r2SCAN+rVV10 run on CdI2-type magnesium iodide finished: lattice thermal conductivity in r2SCAN with dispersion forces at 300 K in the best direction = 3.8 W/(m K)
r2SCAN+rVV10 run on WSeS [P-6m2], temperature: 300 finished: lattice thermal conductivity in r2SCAN with dispersion forces at 300 K in the best direction = 108.4 W/(m K), mean lattice thermal conductivity with one isotope of each element at 300 K by the Boltzmann equation in r2SCAN = 89.07 W/(m K), share of the heat-carrying phonons' scattering that is by four-phonon collisions at 300 K by the Boltzmann equation in r2SCAN = 4.0 %, free path beyond which half of the heat is carried at 300 K by the Boltzmann equation in r2SCAN = 284.7 nm, lattice thermal conductivity along a at 300 K by the Boltzmann equation in r2SCAN = 108.37 W/(m K), lattice thermal conductivity along b at 300 K by the Boltzmann equation in r2SCAN = 108.37 W/(m K)
r2SCAN+rVV10 run on scandium oxyiodide (ScOI) [C2/m, #12], temperature: 300 finished: lattice thermal conductivity in r2SCAN with dispersion forces at 300 K in the best direction = 6.9 W/(m K), mean lattice thermal conductivity with one isotope of each element at 300 K by the Boltzmann equation in r2SCAN = 3.94 W/(m K), share of the heat-carrying phonons' scattering that is by four-phonon collisions at 300 K by the Boltzmann equation in r2SCAN = 14.0 %, free path beyond which half of the heat is carried at 300 K by the Boltzmann equation in r2SCAN = 11.0 nm, lattice thermal conductivity along a at 300 K by the Boltzmann equation in r2SCAN = 0.74 W/(m K), lattice thermal conductivity along b at 300 K by the Boltzmann equation in r2SCAN = 6.85 W/(m K)
r2SCAN+rVV10 run on 1T-tin diselenide, temperature: 300 finished: lattice thermal conductivity in r2SCAN with dispersion forces at 300 K in the best direction = 9.7 W/(m K), mean lattice thermal conductivity with one isotope of each element at 300 K by the Boltzmann equation in r2SCAN = 7.12 W/(m K), share of the heat-carrying phonons' scattering that is by four-phonon collisions at 300 K by the Boltzmann equation in r2SCAN = 4.8 %, free path beyond which half of the heat is carried at 300 K by the Boltzmann equation in r2SCAN = 31.7 nm, lattice thermal conductivity along a at 300 K by the Boltzmann equation in r2SCAN = 9.71 W/(m K), lattice thermal conductivity along b at 300 K by the Boltzmann equation in r2SCAN = 9.71 W/(m K) [experiment: thermal conductivity = 6.9 W/(m K) (single crystal, in the basal plane, 300 K, laser flash)]
r2SCAN+rVV10 run on MgGa2Se2Br2 [R-3m, #166], temperature: 300 finished: lattice thermal conductivity in r2SCAN with dispersion forces at 300 K in the best direction = 10.4 W/(m K), mean lattice thermal conductivity with one isotope of each element at 300 K by the Boltzmann equation in r2SCAN = 7.33 W/(m K), share of the heat-carrying phonons' scattering that is by four-phonon collisions at 300 K by the Boltzmann equation in r2SCAN = 10.0 %, free path beyond which half of the heat is carried at 300 K by the Boltzmann equation in r2SCAN = 38.9 nm, lattice thermal conductivity along a at 300 K by the Boltzmann equation in r2SCAN = 10.35 W/(m K), lattice thermal conductivity along b at 300 K by the Boltzmann equation in r2SCAN = 10.35 W/(m K)
r2SCAN+rVV10 run on Mo2SiSe4S2 [P-3m1, #164], temperature: 300 finished: lattice thermal conductivity in r2SCAN with dispersion forces at 300 K in the best direction = 44.6 W/(m K), mean lattice thermal conductivity with one isotope of each element at 300 K by the Boltzmann equation in r2SCAN = 32.54 W/(m K), share of the heat-carrying phonons' scattering that is by four-phonon collisions at 300 K by the Boltzmann equation in r2SCAN = 1.8 %, free path beyond which half of the heat is carried at 300 K by the Boltzmann equation in r2SCAN = 121.7 nm, lattice thermal conductivity along a at 300 K by the Boltzmann equation in r2SCAN = 44.63 W/(m K), lattice thermal conductivity along b at 300 K by the Boltzmann equation in r2SCAN = 44.63 W/(m K)
r2SCAN+rVV10 run on Sb3Se2 [C2/m, #12], temperature: 300 finished: lattice thermal conductivity in r2SCAN with dispersion forces at 300 K in the best direction = 2.3 W/(m K), mean lattice thermal conductivity with one isotope of each element at 300 K by the Boltzmann equation in r2SCAN = 1.13 W/(m K), share of the heat-carrying phonons' scattering that is by four-phonon collisions at 300 K by the Boltzmann equation in r2SCAN = 16.4 %, free path beyond which half of the heat is carried at 300 K by the Boltzmann equation in r2SCAN = 12.3 nm, lattice thermal conductivity along a at 300 K by the Boltzmann equation in r2SCAN = 0.50 W/(m K), lattice thermal conductivity along b at 300 K by the Boltzmann equation in r2SCAN = 2.25 W/(m K)
r2SCAN+rVV10 run on MgH2 [P-3m1], temperature: 300 finished: lattice thermal conductivity in r2SCAN with dispersion forces at 300 K in the best direction = 36.8 W/(m K), mean lattice thermal conductivity with one isotope of each element at 300 K by the Boltzmann equation in r2SCAN = 27.24 W/(m K), share of the heat-carrying phonons' scattering that is by four-phonon collisions at 300 K by the Boltzmann equation in r2SCAN = 8.0 %, free path beyond which half of the heat is carried at 300 K by the Boltzmann equation in r2SCAN = 37.8 nm, lattice thermal conductivity along a at 300 K by the Boltzmann equation in r2SCAN = 36.78 W/(m K), lattice thermal conductivity along b at 300 K by the Boltzmann equation in r2SCAN = 36.78 W/(m K)
r2SCAN+rVV10 run on NiWSe2Cl2 [P3m1, #156], temperature: 300 (remark: without scattering by spins) finished: lattice thermal conductivity in r2SCAN with dispersion forces at 300 K in the best direction = 34.1 W/(m K), mean lattice thermal conductivity with one isotope of each element at 300 K by the Boltzmann equation in r2SCAN = 24.30 W/(m K), lattice thermal conductivity along a at 300 K by the Boltzmann equation in r2SCAN = 34.11 W/(m K), lattice thermal conductivity along b at 300 K by the Boltzmann equation in r2SCAN = 34.11 W/(m K), lattice thermal conductivity along c at 300 K by the Boltzmann equation in r2SCAN = 0.53 W/(m K)
r2SCAN+D4 run on HfSi2As2S2 [P-3m1, #164], temperature: 300 finished: lattice thermal conductivity in r2SCAN with dispersion forces at 300 K in the best direction = 48.1 W/(m K), mean lattice thermal conductivity with one isotope of each element at 300 K by the Boltzmann equation in r2SCAN = 32.97 W/(m K), share of the heat-carrying phonons' scattering that is by four-phonon collisions at 300 K by the Boltzmann equation in r2SCAN = 11.9 %, free path beyond which half of the heat is carried at 300 K by the Boltzmann equation in r2SCAN = 157.6 nm, lattice thermal conductivity along a at 300 K by the Boltzmann equation in r2SCAN = 48.07 W/(m K), lattice thermal conductivity along b at 300 K by the Boltzmann equation in r2SCAN = 48.07 W/(m K)
r2SCAN+rVV10 run on ErOI [P4/nmm, #129], temperature: 300 finished: lattice thermal conductivity in r2SCAN with dispersion forces at 300 K in the best direction = 9.1 W/(m K), mean lattice thermal conductivity with one isotope of each element at 300 K by the Boltzmann equation in r2SCAN = 6.28 W/(m K), share of the heat-carrying phonons' scattering that is by four-phonon collisions at 300 K by the Boltzmann equation in r2SCAN = 11.0 %, free path beyond which half of the heat is carried at 300 K by the Boltzmann equation in r2SCAN = 15.4 nm, lattice thermal conductivity along a at 300 K by the Boltzmann equation in r2SCAN = 9.06 W/(m K), lattice thermal conductivity along b at 300 K by the Boltzmann equation in r2SCAN = 9.06 W/(m K)
r2SCAN+rVV10 run on β-beryllium chloride finished: lattice thermal conductivity in r2SCAN with dispersion forces at 300 K in the best direction = 1.8 W/(m K)
r2SCAN+rVV10 run on β-bismuth monoiodide, temperature: 300 finished: lattice thermal conductivity in r2SCAN with dispersion forces at 300 K in the best direction = 1.9 W/(m K), mean lattice thermal conductivity with one isotope of each element at 300 K by the Boltzmann equation in r2SCAN = 0.94 W/(m K), share of the heat-carrying phonons' scattering that is by four-phonon collisions at 300 K by the Boltzmann equation in r2SCAN = 15.0 %, free path beyond which half of the heat is carried at 300 K by the Boltzmann equation in r2SCAN = 15.2 nm, lattice thermal conductivity along a at 300 K by the Boltzmann equation in r2SCAN = 0.48 W/(m K), lattice thermal conductivity along b at 300 K by the Boltzmann equation in r2SCAN = 1.94 W/(m K)
r2SCAN+rVV10 run on ReTcSe2S2 [P-1, #2], temperature: 300 finished: lattice thermal conductivity in r2SCAN with dispersion forces at 300 K in the best direction = 41.4 W/(m K), mean lattice thermal conductivity with one isotope of each element at 300 K by the Boltzmann equation in r2SCAN = 26.14 W/(m K), share of the heat-carrying phonons' scattering that is by four-phonon collisions at 300 K by the Boltzmann equation in r2SCAN = 2.0 %, free path beyond which half of the heat is carried at 300 K by the Boltzmann equation in r2SCAN = 125.3 nm, lattice thermal conductivity along a at 300 K by the Boltzmann equation in r2SCAN = 40.19 W/(m K), lattice thermal conductivity along b at 300 K by the Boltzmann equation in r2SCAN = 34.05 W/(m K)
r2SCAN+rVV10 run on MgSi2P2Cl2 [R-3m, #166] finished: lattice thermal conductivity in r2SCAN with dispersion forces at 300 K in the best direction = 41.7 W/(m K)
r2SCAN+rVV10 run on Bi4O4I3Cl [Amm2, #38] finished: lattice thermal conductivity in r2SCAN with dispersion forces at 300 K in the best direction = 2.9 W/(m K)